First-principles data

| Compound | Symmetry | System | Functional | Remark | Result | observed |
|---|---|---|---|---|---|---|
| RbMgBiCl6 | P312 | neutral Li interstitial, 27-atom cell | M08-SO | doubtful | calculated widest gap near the Fermi level 4.209 eV | - |
| Cd3 Ge1 In2 O8 | Cm | neutral interstitial Li (Li$_{\mathrm{i}}$), supercell size: 28 atoms | DFT-PBEsol | - | calculated widest gap near the Fermi level 0.311 eV; calculated gap between filled and empty levels 0.000 eV | - |
| Co1 Nb1 O6 Sr2 | Fm-3m | S atom occupying an O lattice site (S$_{\mathrm{O}}$), on 1 of 24 sublattice sites | DD-RSH-CAM | - | calculated widest gap near the Fermi level 4.227 eV; calculated gap between filled and empty levels 4.227 eV | - |
| Al5 Ga2 In1 P8 | Pm | - | DFT-HSE06 | - | calculated widest gap near the Fermi level 2.269 eV; calculated gap between filled and empty levels 2.269 eV | - |
| layered lithium trititanate | - | - | DFT-HSE06 | - | calculated widest gap near the Fermi level 4.808 eV; calculated gap between filled and empty levels 4.808 eV | - |
| ordered SnS$_{1.5}$Se$_{0.5}$ | C2 | Sb atom occupying a S lattice site (Sb$_{\mathrm{S}}$) (site 2 of 2), on 1 of 18 sublattice sites | r2SCAN0 | - | calculated widest gap near the Fermi level 2.737 eV; calculated gap between filled and empty levels 2.737 eV; net spin moment of the cell 1 μB; largest spin moment on one atom 0.584 μB | - |
| As2 Hf1 Mn1 O8 | I-4m2 | neutral antisite Mn on the As sublattice (Mn$_{\mathrm{As}}$) (site 2 of 2), supercell size: 36 atoms | DFT-PBEsol | not the ground state | calculated widest gap near the Fermi level 0.514 eV; calculated gap between filled and empty levels 0.000 eV | - |
| Nb1 Rb3 Se1 Te3 | R3m | neutral vacant Rb site (Va$_{\mathrm{Rb}}$), supercell size: 32 atoms | DFT-r2SCAN | - | calculated widest gap near the Fermi level 1.527 eV; calculated gap between filled and empty levels 0.000 eV | - |
| Ge1 Li2 Mg1 Te4 | I-4 | Br atom occupying a Te lattice site (Br$_{\mathrm{Te}}$), on 1 of 16 sublattice sites | DFT-HSE06 | - | calculated widest gap near the Fermi level 0.914 eV; calculated gap between filled and empty levels 0.914 eV; net spin moment of the cell 1 μB; largest spin moment on one atom 0.261 μB | - |
| 1T-stannic selenide | - | B atom occupying a Sn lattice site (B$_{\mathrm{Sn}}$), on 1 of 9 sublattice sites | HSE06+D3(BJ) | - | calculated widest gap near the Fermi level 0.210 eV; calculated gap between filled and empty levels 0.000 eV | undoped SnSe2 (1T layered hexagonal (trigonal), P-3m1): band gap = 1.0 eV (optical absorption) |
| ordered Sc$_{0.75}$In$_{0.25}$N | Cmmm | Zr atom occupying a Sc lattice site (Zr$_{\mathrm{Sc}}$) (site 3 of 3), on 1 of 12 sublattice sites | DFT-HSE06 | - | calculated widest gap near the Fermi level 1.581 eV; calculated gap between filled and empty levels 0.000 eV | - |
| Al1 Ge1 O5 Y1 | Pbam | Ga atom occupying an Al lattice site (Ga$_{\mathrm{Al}}$), on 1 of 4 sublattice sites | optPBE-vdW | - | calculated widest gap near the Fermi level 3.634 eV; calculated gap between filled and empty levels 3.634 eV | - |
| Ca2 Fe1 La1 O6 | R-3 | - | B3LYP | not the ground state | calculated widest gap near the Fermi level 2.811 eV; calculated gap between filled and empty levels 2.811 eV; largest spin moment on one atom 2.712 μB | - |
| Mo1 O12 Y6 | R-3 | Se atom occupying an O lattice site (Se$_{\mathrm{O}}$) (next to 4 Y), on 1 of 36 sublattice sites | DFT-PBEsol | doubtful: the cell isn't fully relaxed | calculated widest gap near the Fermi level 1.399 eV; calculated gap between filled and empty levels 1.399 eV | - |
| Cu2 Li1 Se4 Ta1 | P-42m | As atom occupying a Se lattice site (As$_{\mathrm{Se}}$), on 1 of 16 sublattice sites | DFT-HSE06 | - | calculated widest gap near the Fermi level 1.539 eV; calculated gap between filled and empty levels 0.688 eV; net spin moment of the cell 1 μB; largest spin moment on one atom 0.244 μB | - |
| Cd4 S4 Se3 Zn3 | R3m | neutral Zn self-interstitial (Zn$_{\mathrm{i}}$), supercell size: 42 atoms | DFT-HSE06 | doubtful | calculated widest gap near the Fermi level 0.828 eV | - |
| ordered Cd$_{0.5}$Zn$_{0.5}$S | Cm | Hg atom occupying a Cd lattice site (Hg$_{\mathrm{Cd}}$) (site 1 of 2), on 1 of 8 sublattice sites | DFT-HSE06 | - | calculated widest gap near the Fermi level 2.392 eV; calculated gap between filled and empty levels 2.392 eV | - |
| tetragonal dimagnesium titanate | - | - | DD-PBE0 | - | calculated widest gap near the Fermi level 5.982 eV; calculated gap between filled and empty levels 5.982 eV | - |
| Cs1 Cu2 Sc3 Te6 | C2/m | neutral vacant Te site (Va$_{\mathrm{Te}}$) (next to 4 Sc), supercell size: 36 atoms | DFT-r2SCAN | doubtful: the moment doesn't fit the electron count, so bands are partly filled on this k-mesh | calculated widest gap near the Fermi level 0.224 eV; calculated gap between filled and empty levels 0.000 eV | - |
| Cl4 Cr1 Li2 | C2/c | - | DFT (LDA) | not the ground state | calculated widest gap near the Fermi level 0.788 eV; calculated gap between filled and empty levels 0.204 eV | - |
| m-zirconium(IV) oxide | - | - | PBEsol+SOC | - | calculated widest gap near the Fermi level 3.580 eV; calculated gap between filled and empty levels 3.580 eV | band gap = 5.5 eV |
| Al5Sb3Te3 | Pm | Br substituting for Te (2-fold site), 1 in 9 | vdW-DF2 | - | calculated widest gap near the Fermi level 1.123 eV; calculated gap between filled and empty levels 0.000 eV | - |
| InAlN2 | Pmn21 | neutral In vacancy (site 1 of 2), 32-atom cell | DSH | - | calculated widest gap near the Fermi level 1.444 eV; calculated gap between filled and empty levels 1.444 eV; net spin moment of the cell 3 μB; largest spin moment on one atom 0.591 μB | Al0.5In0.5N (alloy, wurtzite, P63mc): optical gap = 2.56 eV (film, sputtered on sapphire, degenerate n-type 10^20-10^21 cm-3, Burstein-Moss shifted) |
| Bi1 La1 Ni1 | F-43m | - | DFT-HSE06 | - | calculated widest gap near the Fermi level 0.565 eV; calculated gap between filled and empty levels 0.565 eV | - |